First-principles data

When monoclinic BaCO$_{3}$ (4 GPa) is calculated with DFT-PBEsol (remark: doubtful: it relaxed to a cell whose proportions differ from the given one's by over 8%; without LO-TO splitting), the highest optical phonon frequency at Γ is 1446 1/cm. In experiments on BaCO3 (Pnma) at ambient pressure, the highest zone-centre phonon is 1520 cm⁻¹ (unpolarised Raman).
We ran DFT-PBEsol on the Hf-Zr-Cd-Ag compound HfZrCdAg (space group P4mm) and found that its directionally averaged resistivity–mean free path product is 17.42 10⁻¹⁶ Ω m², its product of resistivity and electron mean free path in the ab plane is 17.80 10⁻¹⁶ Ω m², its ρ$_{0λ}$ along c is 16.70 10⁻¹⁶ Ω m², its Hill-averaged Poisson ratio is 0.327, its longitudinal wave speed c$_{L}$ in a polycrystal is 3.975 km/s and its aggregate shear-wave velocity V$_{S}$ is 2.014 km/s.
When the Ti-Rh compound TiRh$_{4}$ (space group I4/mmm) is calculated with MACE-MPA-0 (machine-learned potential), the ΔH$_{f}$ is -0.28 eV per atom.
We ran SCAN+rVV10 on InAl$_{3}$N$_{3}$As (space group R3m) and found that its ΔH$_{f}$ is -0.71 eV per atom.
When MgPbP2 (space group I-42d) is calculated with DFT (r2SCAN) (remark: without LO-TO splitting), the highest optical phonon frequency at Γ is 359 1/cm.
When RbKPdBr$_{4}$ (rubidium potassium palladium bromide) (space group Pmmm) (3 GPa) is calculated with r2SCANh, the calculated E$_{g}$ (direct) is 2.157 eV.
When TaS$_{2}$ (tantalum sulfide) (space group R-3m) (-1.6% biaxial strain parallel to (0001)) is calculated with DFT (LDA), the N(E) within ~0.2 eV of E$_{F}$ is 0.438 states/eV per atom, the average band velocity magnitude at E$_{F}$ is 5.810 10⁵ m/s, the E(ε) − E(0) is 6.672 meV atom⁻¹ and the average in-plane stress (σ$_{xx}$ + σ$_{yy}$)/2 (tensile > 0) is -3.579 GPa.
When TaMo$_{4}$N$_{5}$ (tantalum molybdenum nitride) (space group Amm2) is calculated with DFT (r2SCAN), the ΔH$_{f}$ is -0.59 eV per atom.
When the Co-Ag compound CoAg$_{5}$ (space group Cmmm) is calculated with DFT (r2SCAN) (remark: not the ground state; without LO-TO splitting), the highest optical phonon frequency at Γ is 175 1/cm.
When BeHgGe$_{2}$As$_{4}$ (space group I-42m) is calculated with MGGAC, the calculated E$_{g}$ (direct) is 0.513 eV.
We ran DFT (r2SCAN) on YAu$_{2}$Ge$_{2}$ (yttrium gold germanide) (space group I4/mmm) (in the unit cell of YPd$_{2}$Ge$_{2}$) and found that its lowest zone-centre optic mode frequency (negative when imaginary) is 16.80 1/cm.
When 15R-ZnS (ε_[11-20] = +2.4%, uniaxial) is calculated with DFT (r2SCAN), the E(ε) − E(0) is 3.266 meV atom⁻¹ and the axial stress under uniaxial loading (tensile positive) is 2.213 GPa.
When Hg3GeO4 (space group P1) is calculated with HSE06+D3(BJ), the m$_{e}$* is 0.52 m_e.
When Rb2BaSnI6 (space group R3) is calculated with DFT-PBEsol, the V/N is 49.0 A^3/atom.
We ran HSE03+SOC on the Ru-Pt-Cu-Al compound Ru$_{2}$PtCuAl$_{2}$ (space group C2) and found that its calculated electronic band gap is 0.00 eV.
We ran DFT (LDA) on ZnMoN2 (space group P63/mmc) (+1.5% biaxial strain in the (10-10) plane) (remark: doubtful: the gap is so narrow that the bands may be crossed or inverted) and found that its calculated electronic band gap is 0.05 eV.
When Y2BiO2 (space group I4/mmm) (+4.5% uniaxial strain along [100], other dimensions held) is calculated with HISS, the lowest zone-centre optic mode frequency (negative when imaginary) is 47.72 1/cm.
We ran AM05 on Ti$_{4}$SnPN$_{2}$ (space group P-6m2) and found that its V/N is 12.9 A^3/atom.
When SrO2 (space group C2/c) is calculated with HSE06+BSE, the exciton binding energy (lowest direct state) is 2.136 eV and the refractive index at 589 nm including excitonic effects is 1.823.
We ran r2SCAN+D3(BJ) on InAl4P5 (space group Imm2) and found that its calculated E$_{g}$ (direct) is 1.740 eV.
We ran optB88-vdW on Ti2S (space group P63/mmc) (on the lattice of Ti2Se) (remark: without LO-TO splitting) and found that its highest optical phonon frequency at Γ is 276 1/cm.
We ran hybrid DFT (HSE06) on TiMo$_{2}$CN$_{2}$ (space group Cm) and found that its V/N is 9.8 A^3/atom.
We ran hybrid DFT (HSE06) on Cd$_{2}$HgZnSe$_{4}$ (cadmium mercury zinc selenide) (space group Cm) and found that its lowest zone-centre optic mode frequency (negative when imaginary) is 29.20 1/cm.
When NiCu3Ag2 (space group P-3m1) (+1% uniaxial strain along [0001]) is calculated with r2SCAN+SOC, the V/N is 13.4 A^3/atom.